Simulation summary

With GGA-PBE, we obtain for FeCoNi (space group Imm2) (+2% uniaxial strain along [100]) a density of states within about 0.2 eV of the Fermi level of 1.128 states/eV per atom, a mean Fermi velocity of 2.430 10⁵ m/s, a spin polarisation near the Fermi level of -71.00 % and a largest spin moment on one atom of 2.562 μB.
Calculations on Au3Cu3Sn2 (space group P-6m2) (+1% biaxial strain in the (0001) plane) with GGA-PBE yield a density of states within about 0.2 eV of the Fermi level of 0.283 states/eV per atom and a mean in-plane stress, positive in tension of 0.666 GPa.
Calculations on Zr₆NbN₇ (space group R-3m) ((0001)-plane biaxial strain: -1.5%) with GGA-PBE yield a density of states within about 0.4 eV of the Fermi level of 0.329 states/eV per atom.
Calculations on rutile TiO₂ (under uniaxial strain of -2% in the [100] direction) with CHGNet 0.3.0 (machine-learned potential) yield a volume of 11 Å³/atom. Experimentally, unstrained TiO2 (P42/mnm) has a volume of 10.38 Å³/atom (diffraction).
With LDA, we obtain for CoCdSb₂S₂ (space group Pm) (-3% equibiaxial strain in (001), other strain components zero) (remark: doubtful) an energy relative to the unstrained cell of 24.45 meV/atom.
With PET-OMat-S+D3(BJ) (machine-learned potential), we obtain for Hg6SSe3Te2 (space group P3m1) (remark: without LO-TO splitting) a highest zone-center phonon of 247 cm-1.
Calculations on HfSi₄C₅ (space group I-4) with GGA-PBEsol yield a volume of 11 Å³/atom.
With vdW-DF-cx, we obtain for B1 ZnO a calculated band gap of 0.9 eV. Experiment gives ZnO (P63mc) a band gap of 3.37 eV (300 K).
With SCAN, we obtain for ZrTi₃Si₄ (space group Pm) (remark: doubtful: it includes the strain energy of another functional's geometry) a formation energy of -0.8 eV/atom.
With GGA-PBE, we obtain for Rh₅CoNiB₃ (space group Cm) a formation energy of -0.2 eV/atom.
Calculations on HfSSe (space group P3m1) (+1% biaxial strain in the (0001) plane) with PBE0@PBE yield a calculated smallest direct gap of 3.254 eV.
With SevenNet-l3i5 (machine-learned potential), we obtain for Ba₂SnTiO₆ (space group P4/mmm) a volume of 14 Å³/atom.
With AM05, we obtain for CsCl-type MgPd (space group Pm-3m) (+1% uniaxial strain along [001]) a density of states within about 0.2 eV of the Fermi level of 0.409 states/eV per atom, an energy relative to the unstrained cell of -0.451 meV/atom and a uniaxial stress, positive in tension of -0.251 GPa.
Calculations on Zr3Si3N8 (space group R3) with LAK yield an electron effective mass of 1.01 m_e.
With GLLB-SC, we obtain for SiC (space group R-3m) (under uniaxial strain of -1.6% in the [11-20] direction) a calculated band gap of 0.6 eV. Experimentally, unstrained SiC (4H polytype, P63mc) has a band gap of 3.26 eV.
Calculations on Sn4SSe2Te (space group Pmmm) with r²SCAN yield a shear modulus (Hill average) of 23.23 GPa, a Young's modulus (Hill average) of 60.84 GPa, a Poisson's ratio (Hill average) of 0.309, a longitudinal speed of sound in a polycrystal of 3.756 km/s, a transverse speed of sound in a polycrystal of 1.973 km/s and an elastic Debye temperature of 217.5 K.
Calculations on Fe₂Pd₃Ag₃ (space group P4mm) with LAK yield a density of states within about 0.2 eV of the Fermi level of 0.775 states/eV per atom, a spin polarisation near the Fermi level of -67.57 % and a largest spin moment on one atom of 3.493 μB.
Calculations on B₂NP (space group P-6m2) with rev-vdW-DF2 yield a shear modulus (Hill average) of 43.79 GPa, a Young's modulus (Hill average) of 113.2 GPa, an elastic constant C11 of 438.3 GPa, an elastic constant C12 of 228.7 GPa, an elastic constant C13 of 0.17 GPa and an elastic constant C33 of 32.94 GPa.
With r²SCAN, we obtain for BeCo₂Si (space group Fm-3m) (at the lattice parameters of MnCo₂Si) a magnetic moment of 0.1 μB/atom.
Calculations on AgAuCu₃Al₅ (space group Cm) (-3% equibiaxial strain in (100), other strain components zero) with GGA-PBE (remark: doubtful) yield an energy relative to the unstrained cell of 23.88 meV/atom.
Calculations on HfNb5N6 (space group P-6m2) with GGA-PBEsol yield a lattice constant a of 2.976 Å, a lattice constant c of 16.48 Å, a density of 9.548 g/cm³ and a mean distance to the nearest neighbour of 2.191 Å.
With HSE06+D3(BJ), we obtain for a 2D sheet of AlI₃ a calculated smallest direct gap of 3.356 eV.
With rev-vdW-DF2, we obtain for Cr₂MoCN₂ (space group Amm2) (under 2 GPa) a calculated band gap of 0.0 eV.
With PBE+D3(BJ), we obtain for a sheet of As2STe2 a calculated band gap of 0.7 eV.
With GGA-PBEsol, we obtain for B₂TaNbO₈ (space group I-4m2) (remark: doubtful: the result may have an error that comes from the set-up or the analysis) an electron effective mass of 3.23 m_e.
Calculations on Mg₂Pb (space group Fm-3m) (under 1.5 GPa) with PET-OMAD-S (machine-learned potential) yield a volume of 26 Å³/atom. Measurements on Mg2Pb (Fm-3m) at ambient pressure find a volume of 26.38 Å³/atom (293 K, diffraction).
With HSE06@PBE, we obtain for Hf₃SiO₈ (space group P2/m) (under 12 GPa) a calculated band gap of 5.1 eV.
With r²SCAN, we obtain for Ca₂PdVO₅ (space group P-1) a largest spin moment on one atom of 0.850 μB.
With r2SCAN+rVV10, we obtain for WS3 (space group P6/mmm) (remark: doubtful: it includes the strain energy of another functional's geometry) an energy relative to the P4/ncc structure of 336.2 meV/atom.
Calculations on hcp Ag ((11-20)-plane biaxial strain: +0.75%) with r²SCAN yield a lattice constant a of 2.922 Å, a density of 10.23 g/cm³ and a strain normal to the (11-20) plane of -0.683 %. Experimentally, unstrained Ag (P63/mmc) has a = 2.93, c = 4.79 Å (diffraction). Experimentally, unstrained Ag (phase not stated) has a density of 10.5 g/cm³ (293 K, cubic).
Calculations on HfMn₂ (space group P6₃/mmc) ((11-20)-plane biaxial strain: -2%) with LAK yield a density of states within about 0.4 eV of the Fermi level of 1.067 states/eV per atom.
Calculations on HfCr₄C₅ (space group R-3m) with PET-OMat-S (machine-learned potential) yield an elastic constant C44 of 159.2 GPa.